compound & symmetry & system & measured & functional & result \\
\hline
Zr2Ge2TeO & P4mm & at 7.5 GPa & - & GGA-PBE & cell length a 3.469 Å; c-axis lattice parameter 8.845 Å; ρ_calc 7.355 g/cm³; mean nearest-neighbor separation 2.588 Å; minimum first-shell coordination distance d_min of Zr 2.491 Å; distance from Zr to its farthest first-shell neighbor 2.858 Å \\
TiMoN2 & P-6m2 & - & - & r²SCAN & cell length a 2.969 Å; c-axis lattice parameter 10.35 Å; ρ_calc 7.220 g/cm³; mean nearest-neighbor separation 2.126 Å; minimum first-shell coordination distance d_min of Mo 2.167 Å; distance from Mo to its farthest first-shell neighbor 2.196 Å \\
B2NP & - & nanosheet, -1.6% uniaxial strain along the shortest lattice vector & - & GGA-PBE & cell length a 2.788 Å; lattice constant b 5.074 Å; mean nearest-neighbor separation 1.557 Å; z_max − z_min of the atomic positions 0.000 Å; minimum first-shell coordination distance d_min of N 1.458 Å; distance from N to its farthest first-shell neighbor 1.537 Å \\
TaN & P63mc & - & TaN (ε, hexagonal, P-62m): density 13800 kg/m³ & GGA-PBEsol & cell length a 3.120 Å; c-axis lattice parameter 6.048 Å; ρ_calc 12.70 g/cm³; mean nearest-neighbor separation 1.962 Å; shortest interatomic distance involving Ta 1.962 Å \\
LaScAl2O6 & Imm2 & +1.5% biaxial strain in the (010) plane & - & GGA-PBEsol & cell length a 5.371 Å; lattice constant b 7.313 Å; c-axis lattice parameter 5.294 Å; ρ_calc 5.332 g/cm³; mean nearest-neighbor separation 1.966 Å; minimum first-shell coordination distance d_min of Sc 2.162 Å \\
PdPt3Si4 & No. 6 & -1.2% isotropic strain within the (100) plane & - & GGA-PBEsol & cell length a 5.641 Å; lattice constant b 3.524 Å; c-axis lattice parameter 5.884 Å; ρ_calc 11.41 g/cm³; mean nearest-neighbor separation 2.425 Å; minimum first-shell coordination distance d_min of Pd 2.430 Å \\
LiO4W2 & No. 227 & at a pressure of 6 GPa & - & GGA-PBEsol & cell length a 8.220 Å; ρ_calc 10.49 g/cm³; mean nearest-neighbor separation 1.843 Å; minimum first-shell coordination distance d_min of O 1.752 Å; distance from O to its farthest first-shell neighbor 1.752 Å; relative change in volume ΔV/V_0 -2.849 % \\
ClNZr2 & No. 187 & -1.2% isotropic strain within the (0001) plane & - & GGA-PBE & cell length a 3.112 Å; c-axis lattice parameter 7.119 Å; ρ_calc 6.450 g/cm³; mean nearest-neighbor separation 2.430 Å; minimum first-shell coordination distance d_min of Zr 2.322 Å; distance from Zr to its farthest first-shell neighbor 2.322 Å \\
In2AsP & P3m1 & -1% biaxial strain in the (0001) plane & - & r²SCAN & cell length a 4.195 Å; c-axis lattice parameter 7.002 Å; ρ_calc 5.220 g/cm³; mean nearest-neighbor separation 2.573 Å; minimum first-shell coordination distance d_min of P 2.562 Å; distance from P to its farthest first-shell neighbor 2.564 Å \\
CdSeMoO6 & - & sheet & - & r²SCAN & cell length a 5.184 Å; mean nearest-neighbor separation 1.806 Å; z_max − z_min of the atomic positions 7.843 Å; minimum first-shell coordination distance d_min of Mo 1.701 Å; distance from Mo to its farthest first-shell neighbor 1.894 Å \\
CGeSi2 & No. 156 & under uniaxial strain of -1.5% in the [0001] direction & - & GGA-PBE & cell length a 3.484 Å; c-axis lattice parameter 23.41 Å; ρ_calc 3.802 g/cm³; mean nearest-neighbor separation 2.060 Å; minimum first-shell coordination distance d_min of Si 1.889 Å; distance from Si to its farthest first-shell neighbor 2.351 Å \\
24R-SiC & R3m & +0.75% biaxial strain in the (0001) plane & unstrained SiC (27R, R3m): a = 3.073, c = 67.86 Å; unstrained SiC (phase not stated): density 3.2 g/cm³ (fibre) & GGA-PBEsol & cell length a 3.104 Å; c-axis lattice parameter 60.35 Å; ρ_calc 3.173 g/cm³; mean nearest-neighbor separation 1.892 Å; minimum first-shell coordination distance d_min of Si 1.890 Å; distance from Si to its farthest first-shell neighbor 1.899 Å \\
MoReSe4 & No. 8 & under uniaxial strain of -3.6% in the [100] direction & - & rev-vdW-DF2 & cell length a 12.76 Å; lattice constant b 3.277 Å; c-axis lattice parameter 5.750 Å; ρ_calc 8.350 g/cm³; mean nearest-neighbor separation 2.519 Å; minimum first-shell coordination distance d_min of Re 2.497 Å \\
InGaS2 & P-6m2 & at 0.5 GPa & - & PBE+D3(BJ) & cell length a 3.718 Å; c-axis lattice parameter 15.71 Å; ρ_calc 4.392 g/cm³; mean nearest-neighbor separation 2.437 Å; minimum first-shell coordination distance d_min of S 2.377 Å; distance from S to its farthest first-shell neighbor 2.497 Å \\
GdFeO3-type lanthanum vanadium trioxide & - & -1% isotropic strain within the (001) plane & LaVO3 (orthorhombic perovskite, Pnma): a = 5.553, b = 7.845, c = 5.553 Å (300 K, diffraction, on the paper's own axes) & GGA-PBE & cell length a 5.538 Å; lattice constant b 7.804 Å; c-axis lattice parameter 5.600 Å; ρ_calc 6.528 g/cm³; mean nearest-neighbor separation 2.087 Å; minimum first-shell coordination distance d_min of O 2.000 Å \\
MnO7Y2Zn2 & No. 113 & - & - & PBE+U & cell length a 7.613 Å; c-axis lattice parameter 5.401 Å \\
tetragonal SRO327 & - & - & a = 3.89, c = 20.732 Å (body-centred tetragonal, n=2 Ruddlesden-Popper, single crystal) & r²SCAN & cell length a 3.945 Å; c-axis lattice parameter 20.34 Å; ρ_calc 6.054 g/cm³; mean nearest-neighbor separation 2.124 Å \\
berlinite-type gallium(III) phosphate & - & -2.4% isotropic strain within the (0001) plane & unstrained GaPO4 (P3121): density 3570 kg/m³, or 3.57 g/cm³; unstrained GaPO4 (trigonal, P3121): a = 4.87, c = 11.05 Å & GGA-PBE & cell length a 4.890 Å; c-axis lattice parameter 11.39 Å; ρ_calc 3.479 g/cm³; mean nearest-neighbor separation 1.595 Å; minimum first-shell coordination distance d_min of P 1.547 Å; distance from P to its farthest first-shell neighbor 1.547 Å \\
simple cubic elemental silicon & - & -1% isotropic strain within the (111) plane & unstrained Si (diamond type, Fd-3m): density 2.33 g/cm³ & GGA-PBEsol & cell length a 2.509 Å; ρ_calc 2.952 g/cm³; mean nearest-neighbor separation 2.509 Å; minimum first-shell coordination distance d_min of Si 2.509 Å; distance from Si to its farthest first-shell neighbor 2.509 Å; out-of-plane strain ε_⊥ for the (111) orientation 1.310 % \\
InPd2Sr2 & No. 15 & under uniaxial strain of -0.8% in the [001] direction & InPd2Sr2 (C2/c): a = 10.487, b = 6.035, c = 8.306 Å (Crystal structure determination, on the paper's own axes) & r²SCAN & cell length a 10.50 Å; lattice constant b 6.062 Å; c-axis lattice parameter 8.290 Å; ρ_calc 6.514 g/cm³; mean nearest-neighbor separation 2.938 Å; minimum first-shell coordination distance d_min of Sr 3.228 Å \\
Al2Mn2PbSi & No. 99 & spins antiparallel between neighbouring (001) planes & - & LDA & cell length a 3.966 Å; c-axis lattice parameter 5.868 Å; ρ_calc 7.181 g/cm³; mean nearest-neighbor separation 2.495 Å \\
MgCdZn4O6 & R3 & - & - & LDA & cell length a 5.655 Å; c-axis lattice parameter 15.68 Å; ρ_calc 5.668 g/cm³; mean nearest-neighbor separation 1.963 Å \\
C7NbSi6 & No. 160 & - & - & r²SCAN & cell length a 3.113 Å; c-axis lattice parameter 54.49 Å; ρ_calc 3.763 g/cm³; mean nearest-neighbor separation 1.904 Å; minimum first-shell coordination distance d_min of Si 1.881 Å; distance from Si to its farthest first-shell neighbor 1.908 Å \\
STeW & No. 160 & +1% isotropic strain within the (0001) plane & - & PBE+D3(BJ) & cell length a 3.360 Å; c-axis lattice parameter 19.20 Å; ρ_calc 9.118 g/cm³; mean nearest-neighbor separation 2.529 Å; minimum first-shell coordination distance d_min of S 2.433 Å; distance from S to its farthest first-shell neighbor 2.433 Å \\
BiCl3I3Sb & No. 143 & - & - & PBE+D3(BJ) & cell length a 7.202 Å; c-axis lattice parameter 6.410 Å; ρ_calc 4.716 g/cm³; mean nearest-neighbor separation 2.830 Å \\
As7Ga5In2 & No. 160 & -1% isotropic strain within the (0001) plane & - & GGA-PBE & cell length a 4.116 Å; c-axis lattice parameter 71.70 Å; ρ_calc 5.223 g/cm³; mean nearest-neighbor separation 2.506 Å; minimum first-shell coordination distance d_min of Ga 2.479 Å; distance from Ga to its farthest first-shell neighbor 2.511 Å \\
Co3Cu2Ni3 & No. 166 & at a pressure of 5 GPa & - & GGA-PBE & cell length a 3.961 Å; c-axis lattice parameter 19.35 Å; ρ_calc 9.095 g/cm³; mean nearest-neighbor separation 2.413 Å; minimum first-shell coordination distance d_min of Ni 2.406 Å; distance from Ni to its farthest first-shell neighbor 2.429 Å \\
fcc palladium & - & - & a = 3.89 Å (cubic), density 12 g/cm³ (at STP) & r²SCAN & cell length a 3.914 Å; ρ_calc 11.79 g/cm³; mean nearest-neighbor separation 2.768 Å \\
AlB2InP4 & No. 38 & under uniaxial strain of +1% in the [001] direction & - & GGA-PBEsol & cell length a 3.503 Å; lattice constant b 7.008 Å; c-axis lattice parameter 21.70 Å; ρ_calc 3.582 g/cm³; mean nearest-neighbor separation 2.134 Å; minimum first-shell coordination distance d_min of B 2.025 Å \\
MoO6W & No. 11 & -1.5% isotropic strain within the (001) plane & - & GGA-PBEsol & cell length a 3.904 Å; lattice constant b 5.223 Å; c-axis lattice parameter 10.74 Å; ρ_calc 5.697 g/cm³; mean nearest-neighbor separation 1.817 Å; minimum first-shell coordination distance d_min of O 1.720 Å \\
AsClMgZn & No. 156 & at a pressure of 3 GPa & - & r²SCAN & cell length a 4.569 Å; c-axis lattice parameter 4.911 Å; ρ_calc 3.741 g/cm³; mean nearest-neighbor separation 2.454 Å; minimum first-shell coordination distance d_min of Zn 2.455 Å; distance from Zn to its farthest first-shell neighbor 2.455 Å \\
PtS8Sn2Ti & No. 10 & under uniaxial strain of -2.25% in the [100] direction & - & PBE+D3(BJ) & cell length a 6.125 Å; lattice constant b 3.591 Å; c-axis lattice parameter 10.95 Å; ρ_calc 5.082 g/cm³; mean nearest-neighbor separation 2.444 Å; minimum first-shell coordination distance d_min of Pt 2.392 Å \\